compound & space group & case & experiment & theory & remark & computed band gap [eV] \\
\hline
Hf$_{2}$ZrGa$_{3}$ & Cmmm & - & - & rev-vdW-DF2 & - & 0.00 \\
BaCaGeBi & Pmmm & - & - & HSE06 & - & 0.00 \\
nickel thiogallate & C2/m & uniaxial strain ∥ [010]: -1.5% & unstrained NiGa2S4 (trigonal layered, P-3m1): optical gap 1.5 eV (single crystal, reflectance with Kramers-Kronig analysis) & rVV10 & doubtful: the gap is so narrow that the bands may be crossed or inverted & 0.14 \\
rutile plumbic oxide & - & biaxial ε$_{∥}$ = -2.4%, (100) plane & unstrained PbO2 (β, P42/mnm): optical gap 1.7 eV & QSGW & doubtful: the step to a band edge, which was taken from another method's bands, may not hold here & 0.94 \\
Ta$_{3}$C$_{2}$ & R$\bar{3}$c & - & - & LDA (VWN) & - & 0.00 \\
Cd$_{3}$HgZn$_{2}$Se$_{6}$ & Cm & - & - & HSE06 & - & 1.30 \\
In$_{6}$NP$_{2}$As$_{3}$ & P3m1 & biaxial ε$_{∥}$ = +1%, (0001) plane & - & LC-ωPBE & - & 3.93 \\
wurtzite magnesium selenide & - & - & MgSe (zinc blende, F-43m): band gap 4.05 eV (300 K) & HSE06 & - & 3.66 \\
Sr$_{4}$Y$_{3}$Sc$_{5}$O$_{16}$ & Pm & - & - & AM05 & - & 3.45 \\
MgZn$_{3}$Te$_{3}$Se & Amm2 & - & - & r²SCAN & - & 1.17 \\
Pb2HfZrO6 & Imm2 & - & - & GGA-PBEsol & - & 1.48 \\
BaSrAu$_{2}$ & P4/mmm & - & - & GGA-PBEsol & - & 0.00 \\
Rb$_{2}$Na$_{3}$LiH$_{6}$ & C2 & - & - & r²SCAN & - & 3.47 \\
TaZn$_{5}$ & P$\bar{6}$2m & same cell size and shape as TaAu$_{5}$ & - & HSE06 & - & 0.00 \\
LiInTe2 & P-3m1 & -0.75% uniaxial strain along [11-20] & unstrained LiInTe2 (chalcopyrite, I-42d): band gap 1.46 eV & HSE06 & - & 0.71 \\
SrAuBi & P6$_{3}$/mmc & - & - & LDA & - & 0.00 \\
AgIn & Cmcm & - & - & HSE06 & - & 0.00 \\
InGa3Te2S2 & P3m1 & - & - & LDA & - & 0.00 \\
SbTaO$_{4}$ & Pnc2 & - & SbTaO4 (phase not stated): band gap 3.7 eV (powder) & sX-LDA & - & 3.58 \\
triclinic Br3 Cl1 Cs1 O1 Ta1 & P1, no. 1 & - & - & GGA-PBEsol & - & 2.32 \\
Au2In & I4/mcm & - & - & HSEsol & - & 0.00 \\
TiGeAs & I4mm & - & - & PBEsol+DMFT & - & 0.00 \\
RuAl$_{2}$ & I4/mmm & uniaxial strain ∥ [001]: +1.5% & unstrained RuAl2 (Fddd): band gap 0.3 eV (polycrystal, 95% dense, Arrhenius fit of resistivity above 500 K) & GGA-PBEsol & - & 0.00 \\
Cu$_{4}$Si & I4/m & under uniaxial strain of +2.25% in the [001] direction, other dimensions fixed & - & HISS & - & 0.00 \\